| Formula | Symmetry | System | measured | Functional | Remark | Result |
|---|---|---|---|---|---|---|
| intermetallic IrInBi | F$\bar{4}$3m, #216 | (110) surface plane, 4.6-Å-thick slab | - | PBEsol | - | theoretical E$_{g}$ 0.00 eV |
| TiZrNTe$_{2}$ | - | point defect Hf$_\text{Zr}$ in a sheet, 1 out of 7 | - | r²SCAN+D3(BJ) | doubtful: it includes the strain energy of another functional's geometry | ΔE$_{sub}$ 0.21 eV |
| ScFeGe | P31m | neutral Ge vacancy (next to 3 Fe and 6 Sc), 27-atom cell | - | PBE | - | mean density of states in a window of roughly ±0.4 eV centred on E$_{F}$ 0.960 states/eV per atom; spin polarization around the Fermi energy -41.57 %; net μ$_{spin}$ per cell 16.27 Bohr magnetons; maximum site-projected spin moment 2.256 Bohr magnetons |
| WMoN2 | P63/mmc | S substituting for N, 1 in 16 | - | vdW-DF2 | - | mean density of states in a window of roughly ±0.4 eV centred on E$_{F}$ 0.408 states/eV per atom |
| CdI2-type GeI$_{2}$ | - | free-standing 2D crystal, 2 monolayers | - | PBE0@PBE | - | electron affinity χ 3.15 eV |
| CuAl$_{2}$O$_{4}$ spinel | - | - | volume = 9.40 Å³/atom (diffraction) | MACE-MPA-0 (machine-learned potential) | - | volume 9.7 Å³ per atom |
| R8 Si | R$\bar{3}$, #148 | point defect V$_\text{Si}^{×}$ (site 1 of 2), 32 atoms per supercell | - | MS2 | - | theoretical HOMO-LUMO gap 0.000 eV |
| intermetallic CoAl | P6$_{3}$/mmc, #194 | - | - | PBE | - | net magnetization 0.30 Bohr magnetons per atom |
| CaTiO$_{2}$Te | P3m1, #156 | (11$\bar{2}$0) surface plane, 5.5-Å-thick slab | - | PBEsol | - | electron affinity χ 3.61 eV |
| ordered FeSe$_{0.5}$S$_{0.5}$ | - | free-standing 2D crystal | - | PBEsol | - | WF 4.59 eV |
| Au$_{4}$N$_{3}$BrCl$_{2}$ | C2, #5 | - | - | PBE | - | volume 20.0 Å³ per atom |
| cadmium tin oxide CdSn$_{2}$O$_{3}$ | C2/m, #12 | (100) surface plane, 9.1-Å-thick slab | - | r2SCAN | - | theoretical E$_{g}$ 1.74 eV |
| ZnGeN$_{2}$ | R$\bar{3}$m, #166 | (10$\bar{1}$0) surface plane, 3.5-Å-thick slab | - | PBEsol | - | WF 5.18 eV |
| HfSi | P63/mmc | - | HfSi (Pnma): formation enthalpy = -34 kcal/mol (298 K, listed as formation energy) | PBE | - | heat of formation -0.44 eV atom⁻¹ |
| ordered Mg$_{0.25}$Cd$_{0.75}$S$_{0.5}$Te$_{0.5}$ | R3m, #160 | (11$\bar{2}$0) surface plane, 10.8-Å-thick slab | - | PBE | - | theoretical E$_{g}$ 1.51 eV |
| dysprosium iron germanide DyFe₂Ge₂ | I4/mmm | (100) surface, slab thickness = 4.0 Å | - | PBE | - | surface formation energy 1.39 J/m2 |
| Ni2GeO4 | Fd-3m | - | - | PBEsol | doubtful | heat of formation -0.96 eV atom⁻¹ |
| magnesium titanium oxide MgTiO$_{3}$ | C2/m, #12 | - | - | PBE+U | - | electron band mass 1.51 mₑ |
| ordered In$_{0.25}$Al$_{0.75}$As | Amm2, #38 | - | - | PBEsol | doubtful: the result may have an error that comes from the set-up or the analysis | electron band mass 0.15 mₑ |
| tantalum oxide Ta$_{2}$O$_{5}$ | Pmmn, #59 | (010) surface plane, 19.5-Å-thick slab | - | PBEsol | - | average nearest-neighbour interatomic distance 1.916 Å; slab thickness between the outermost nuclei 17.47 Å; shortest interatomic distance d$_{min}$ 1.876 Å |
| rock-salt SrO | Fm-3m | N substituting for O, 1 in 16 | - | AM05 | - | net μ$_{spin}$ per cell 0.999 Bohr magnetons; maximum site-projected spin moment 0.513 Bohr magnetons |
| alpha-quartz SiO$_{2}$ | - | point defect Al$_\text{Si}$, 1 out of 9 | - | SCAN | - | net μ$_{spin}$ per cell 1 Bohr magnetons; maximum site-projected spin moment 0.220 Bohr magnetons |
| ordered Cd$_{0.5}$Zn$_{0.5}$S$_{0.5}$Se$_{0.5}$ | Pmc2$_{1}$, #26 | point defect V$_\text{Zn}^{×}$, 32 atoms per supercell | - | PBEsol | doubtful: the moment doesn't fit the electron count, so bands are partly filled on this k-mesh | net μ$_{spin}$ per cell 0.524 Bohr magnetons; maximum site-projected spin moment 0.057 Bohr magnetons |
| intermetallic Au$_{2}$Al | - | slab model of the (001) surface, film thickness ~9 Å | - | PBE | - | mean density of states in a window of roughly ±0.2 eV centred on E$_{F}$ 0.309 states/eV per atom |
| MoAlB | C2/c | Zn substituting for Al, 1 in 10 | - | PBEsol | - | lattice parameter a 3.184 Å; lattice constant b 13.99 Å; c-axis lattice parameter 3.088 Å; average distance from the dopant site to its nearest neighbor 2.320 Å; volume change per atom -0.181 % |
| GaAl2P3 | P3m1 | (11-20) surface, 7.7 Å film | - | PBEsol | - | valence band maximum below the vacuum level 5.65 eV |
| C1b NiMnSb | - | (110) surface plane, 4.1-Å-thick slab | - | LDA | - | net magnetization 1.34 Bohr magnetons per atom |
| S-phase MgCuAl$_{2}$ | - | - | - | PBEsol | - | mean density of states in a window of roughly ±0.4 eV centred on E$_{F}$ 0.272 states/eV per atom |
| lithium scandium cobalt hydride LiScCoH$_{5}$ | P4/nmm, #129 | point defect Co$_\text{Li}^{×}$, 32-atom supercell, referenced to the pure elements | - | PBE | - | E$_{form}$ 2.73 eV |
| Nb2Cr2CN | P4mm | - | - | PBEsol | - | mean density of states in a window of roughly ±0.2 eV centred on E$_{F}$ 0.430 states/eV per atom; G$_{VRH}$ 170.1 GPa; VRH-averaged elastic modulus E 428.9 GPa; elastic modulus C$_{11}$ 541.5 GPa; elastic modulus C$_{12}$ 228.3 GPa; elastic modulus C$_{13}$ 157.9 GPa |
| WSeTe | P6$_{3}$mc, #186 | free-standing 2D crystal, 1-layer slab | - | rVV10 | - | cleavage energy E$_{cl}$ 0.48 J/m2 |
| Hg2ZnTe3 | Imm2 | (010) surface, 13.8 Å film | - | PBE+D3 | - | surface formation energy 0.34 J/m2 |